compound  space group  system  lab value  functional  remark  result
tetragonal BaSe₃  #113  +1.5% biaxial strain in the (001) plane  unstrained BaSe3 (P-421m): volume 28.15 Å³/atom (diffraction)  vdW-DF-cx  -  mean atomic volume 27.9 Å³ per atom
hexagonal Al₂GaInO₆  #187  -  -  GGA-PBEsol  doubtful  hole effective mass m_h* harmonically averaged over directions 1.843 m0